Formula & Space group & System & Functional & Result & expt. \\
\hline
In4PbBi3 & I4/mcm, No. 140 & - & r2SCAN+rVV10, from the optical spectrum & plasma energy of the free electrons 4.18 eV & - \\
Na2ZnSiO4 & Pc, No. 7 & - & Boltzmann equation in r2SCAN & share of the lattice thermal conductivity that is tunnelling between modes at 300 K by the Boltzmann equation in r2SCAN 6.81 %; ratio of the lattice thermal conductivity in r2SCAN at 300 K in the best direction to that in the worst 1.56; lattice thermal conductivity in r2SCAN at 300 K in the worst direction 4.21 W/(m K); mean width of the phonons, as a share of their frequency, in r2SCAN at 300 K 2.6 %; mean lattice thermal conductivity at 300 K by the Boltzmann equation in r2SCAN 5.28 W/(m K) & - \\
double perovskite Ba2InNbO6 & - & - & r2SCAN & density 6.70 g/cm³; energy above competing phases -61 meV/atom; cohesive energy 5.90 eV/atom & - \\
cubic perovskite CaSnO3 & Pm-3m & - & r2SCAN & net magnetic moment 0.00 μB per atom & - \\
ScCrOSe2 & Pnma, No. 62 & - & r2SCAN & net magnetic moment 0.60 μB per atom & - \\
LiHf3H8 & Pm-3m, No. 221 & - & r2SCAN & net magnetic moment 0.00 μB per atom & - \\
Sc6WO12 & R-3, No. 148 & - & HSE06 & theoretical least direct gap 4.83 eV; theoretical band gap with spin-orbit coupling 4.61 eV & - \\
Mg2CrNb2O8 & C2/c, No. 15 & - & r2SCANh & largest atomic moment 3.04 μB; magnetisation 0.00 T; lead of parallel spins over the best other order -19 meV per magnetic atom & - \\
Ce3Ga & Pm-3m, No. 221 & (210) surface plane & r2SCAN & surface energy 1.09 J/m² & - \\
Sr5Nb4O15 & P-3m1, No. 164 & - & r2SCAN with the gap of HSE06, with independent particles & highest principal refractive index at 450 nm 2.22 & - \\
Sb2TeSe2 & R3m & - & HSE06 & theoretical least direct gap 0.65 eV & - \\
Ba3MgTl & Cmcm, No. 63 & - & r2SCAN+rVV10 & shear modulus 10 GPa; Young's modulus 25 GPa & - \\
MgPd6Ga & Cmmm, No. 65 & - & r2SCAN & volume 15.0 Å³ per atom & - \\
Sc6SbSe5 & C2/m, No. 12 & - & r2SCAN & theoretical band gap 0.00 eV & - \\
Cs2SnF6 & P-3m1, No. 164 & - & HSE06 & volume 20.2 Å³ per atom & - \\
InSb3Se6 & P2_1/m, No. 11 & (10-2) surface plane & r2SCAN+rVV10 & surface energy 0.29 J/m² & - \\
Ti4TaAl3 & P4/mmm, No. 123 & - & r2SCAN & bulk modulus 125 GPa & - \\
Hf8C2N3 & C2/m, No. 12 & - & r2SCAN & formation energy -1.21 eV per atom & - \\
Y5Ru2O12 & C2/m, No. 12 & - & r2SCAN & formation energy -3.01 eV per atom & - \\
CdSiP2 & I-42d & - & r2SCAN & lattice thermal conductivity along a at 300 K by the Boltzmann equation in r2SCAN 13.22 W/(m K); lattice thermal conductivity along b at 300 K by the Boltzmann equation in r2SCAN 13.22 W/(m K); lattice thermal conductivity along c at 300 K by the Boltzmann equation in r2SCAN 12.02 W/(m K); free path beyond which half of the heat is carried at 300 K by the Boltzmann equation in r2SCAN 394.9 nm; mean lattice thermal conductivity with one isotope of each element at 300 K by the Boltzmann equation in r2SCAN 13.16 W/(m K); share of the heat-carrying phonons' scattering that is by four-phonon collisions at 300 K by the Boltzmann equation in r2SCAN 11.1 % & thermal conductivity 13.6 W/(m K) (295 K), thermal conductivity 13.6 W/(m K) (chalcopyrite, single crystal) \\
NaCl-type BaO & - & - & r2SCAN+rVV10 & net magnetic moment 0.00 μB per atom & - \\
K2Zn3S4 & Ibam, No. 72 & - & HSE06 & complexity factor of the electrons in HSE06 1; electron mass in HSE06, in the lightest direction 0.28 mₑ; electron mass in HSE06, in the heaviest direction 0.29 mₑ; least vertical distance from the electrons' band to the next, near its edge, in HSE06 0.85 eV; assured complexity factor of the electrons in HSE06 0.96; assured density-of-states mass of the electrons in HSE06 0.27 mₑ & - \\
La5Mo2O12 & C2 & - & r2SCAN+U & theoretical least direct gap 1.52 eV & - \\
Co(NO3)2·2H2O & P2_1/c, No. 14 & - & r2SCAN+U+rVV10 & bulk modulus 29 GPa & - \\
YOsSi & Pnma & - & a learned potential, harmonic, on a structure that the potential relaxed and DFT didn't & lowest optical phonon at Γ (negative if imaginary) by a learned potential 96 cm⁻¹; highest phonon at Γ without the LO shift by a learned potential 359 cm⁻¹; lowest phonon among the waves that double the cell (negative if imaginary) by a learned potential 54 cm⁻¹; most imaginary phonon (negative, or 0 if there is none) by a learned potential 0 cm⁻¹; top of the phonon spectrum by a learned potential 367 cm⁻¹; mean phonon frequency by a learned potential 194 cm⁻¹ & - \\
Mn6RuRh & P4/mmm & (001) surface & r2SCAN & surface energy 2.04 J/m² & - \\
α-Sr2VO4 & I4/mmm, No. 139 & - & r2SCAN & spin polarisation of the current, negative for the minority spin 100 %; lowest plasma frequency of any direction 0.39 eV; highest plasma frequency of any direction 2.71 eV; resistivity times mean free path 32.8 10⁻¹⁶ Ω m²; resistivity times mean free path, along the best axis 22.2 10⁻¹⁶ Ω m²; resistivity times mean free path, along the worst axis 744.9 10⁻¹⁶ Ω m² & - \\
FeBrCl2 & C2/c & - & r2SCAN+U+rVV10 & density 3.23 g/cm³; energy above competing phases 69 meV/atom & - \\
Hf4ZrN4 & I4/m, No. 87 & - & Eliashberg theory (on r2SCAN's linear response, with PBEsol's spin-orbit correction) & Sommerfeld coefficient γ in r2SCAN, with any correction for spin-orbit coupling 15.11 mJ/(mol K²); superconducting temperature by anisotropic Eliashberg theory in r2SCAN, with any correction for spin-orbit coupling 8.0 K; electron-phonon coupling λ 0.74; superconducting temperature by isotropic Eliashberg theory in r2SCAN, with any correction for spin-orbit coupling 7.0 K; spread of the superconducting gap over the Fermi surface in r2SCAN, with any correction for spin-orbit coupling 51 %; London penetration depth without defects in r2SCAN, with any correction for spin-orbit coupling 59 nm & - \\
Pd7Se4 & P2_12_12, No. 18 & - & r2SCAN & mean ε2 of the transitions between bands from 800 to 2500 nm 44.4; mean absorption of a small sphere in water from 700 to 1350 nm 5.2 μm² per μm³; mean absorption of a small sphere in water from 400 to 700 nm 22.2 μm² per μm³ & - \\
Na3Zn2SbO6 & C2/m, No. 12 & - & r2SCAN & lattice thermal conductivity along a at 300 K by the Boltzmann equation in r2SCAN 5.71 W/(m K); lattice thermal conductivity along b at 300 K by the Boltzmann equation in r2SCAN 5.51 W/(m K); lattice thermal conductivity along c at 300 K by the Boltzmann equation in r2SCAN 4.15 W/(m K); free path beyond which half of the heat is carried at 300 K by the Boltzmann equation in r2SCAN 23.4 nm; mean lattice thermal conductivity with one isotope of each element at 300 K by the Boltzmann equation in r2SCAN 5.12 W/(m K); share of the heat-carrying phonons' scattering that is by four-phonon collisions at 300 K by the Boltzmann equation in r2SCAN 8.7 % & - \\
Ca2YbO3 & P-3m1, No. 164 & (10-12) surface plane & r2SCAN & surface energy 0.74 J/m² & - \\